With LDA, we obtain for Fe2SeTe [P4mm] ((001) in-plane biaxial strain of -1.2%) an atomic volume of 18.0 Å³ per atom.

With PBE, we obtain for Co2Sr2O5 [P4/mmm] an atomic volume of 12.5 Å³ per atom. Measurements on Co2Sr2O5 (Ima2) find a volume of 13.36 Å³/atom (diffraction).

With LDA, we obtain for ZnCd3SeTe3 [R3m] (1 GPa) an atomic volume of 29.8 Å³ per atom.

Calculations on CoFeB2 [I-4m2] ((001) in-plane biaxial strain of -1.5%) with PBE yield an atomic volume of 7.8 Å³ per atom.

Calculations on ZnMgSe2 [P4/mmm] with AM05 yield an atomic volume of 19.4 Å³ per atom.

Calculations on 2H-WSe2 [P63/mmc] (+0.8% strain applied along the [1-100] axis) with vdW-DF-cx yield an atomic volume of 20.6 Å³ per atom. Experimentally, unstrained WSe2 (P63/mmc) has a volume of 20.15 Å³/atom (diffraction).

With PBEsol, we obtain for GaScN2 [P4/mmm] an atomic volume of 10.4 Å³ per atom.

With PBE, we obtain for NaLaTi2O6 [Fm-3m] an atomic volume of 11.9 Å³ per atom.

Calculations on inverse perovskite BaLiF3 with MS2 yield an atomic volume of 12.7 Å³ per atom.

Calculations on CaTa2O6 [P42/mnm] with PBEsol yield an atomic volume of 12.5 Å³ per atom. When CaTa2O6 (Pnma) is measured, the volume is 12.41 Å³/atom (diffraction).

With PBE, we obtain for ScN [P63/mmc] (initial space group P63/mmc) an atomic volume of 11.6 Å³ per atom. In the lab, ScN (Fm-3m) shows a volume of 10.94 Å³/atom (diffraction).

With rev-vdW-DF2, we obtain for ZrSi3C4 [Pmm2] an atomic volume of 13.7 Å³ per atom.

Calculations on GaNbC2 [P63mc] with PBE yield an atomic volume of 13.9 Å³ per atom.

With PBE, we obtain for AlInCu2O4 [P-3m1] an atomic volume of 12.1 Å³ per atom.

Calculations on IrO2 [P42/mnm] with r2SCAN+D3(BJ)-ATM yield an atomic volume of 10.6 Å³ per atom. Experiment gives it a volume of 10.68 Å³/atom (diffraction).

With PBE+D3(BJ), we obtain for 1T-HfSe2 ((0001) in-plane biaxial strain of -0.75%) an atomic volume of 23.9 Å³ per atom.